First-principles data

## CdP4 (space group P21/c), on the lattice of MgP4
HISS results
calculated direct gap E_g,dir: 1.253 eV
expt.: unstrained CdP4 (monoclinic, P21/c): band gap = 1.15 eV (polycrystal, thermal gap from electrical measurements, resistivity and Hall constant)

## ordered In0.2Ga0.6Al0.2As0.4Sb0.6 (space group Cm, no. 8), at 1.5 GPa
WC results
calculated direct gap E_g,dir: 0.209 eV

## RbCsS (space group R-3m, no. 166)
DSH results
calculated direct gap E_g,dir: 4.557 eV

## ZnSiN2 (space group R3m, no. 160), -1% biaxial strain in the (10-10) plane
r2SCAN+D3(BJ) results
calculated direct gap E_g,dir: 1.198 eV

## Sn3BaO4 (space group P-62c, no. 190)
HSE06 results
calculated direct gap E_g,dir: 2.579 eV

## Ti2Pt2GeSi (space group R3m)
optB88-vdW results
calculated direct gap E_g,dir: 1.213 eV

## LaIn2BiTe4 (space group P2/m), +3.6% biaxial strain in the (001) plane
HISS results
remark: doubtful: the gap is so narrow that the bands may be crossed or inverted
calculated direct gap E_g,dir: 0.898 eV

## HgZn2SeTe2 (space group Imm2)
OFR2 results
calculated direct gap E_g,dir: 0.496 eV

## B3N2As (space group I-4m2, no. 119), -2.4% uniaxial strain along [001]
GLLB-SC results
calculated direct gap E_g,dir: 1.863 eV

## Ca4MgSe5 (space group R-3m)
revTPSS results
calculated direct gap E_g,dir: 3.001 eV

## ordered ZnS0.2Se0.8 (space group R3m, no. 160), -1.2% biaxial strain in the (11-20) plane
optB86b-vdW results
calculated direct gap E_g,dir: 1.339 eV
expt.: ZnS0.2Se0.8 (P63mc): band gap = 2.84 eV (nanostructure, UV-vis absorption edge)

## ordered CdS0.25Se0.5Te0.25 (space group P-4m2, no. 115)
TASK results
calculated direct gap E_g,dir: 1.816 eV

## Pt3SeS5 (space group R3, no. 146)
SCAN+rVV10 results
calculated direct gap E_g,dir: 1.177 eV

## TiSrO3 (space group P21/m, no. 11)
CAM-B3LYP results
calculated direct gap E_g,dir: 9.047 eV
expt.: TiSrO3 (Pm-3m): smallest direct gap = 3.85 eV (spectroscopic ellipsometry at room temperature)

## SrSe (space group R3m)
DD-r2SCANH results
calculated direct gap E_g,dir: 4.127 eV
expt.: SrSe (Fm-3m): smallest direct gap = 4.47 eV (single crystal, optical spectra)

## Cs3AuBr2 (space group I4/mmm), on the lattice of Cs3AuI2
r2SCAN results
calculated direct gap E_g,dir: 3.216 eV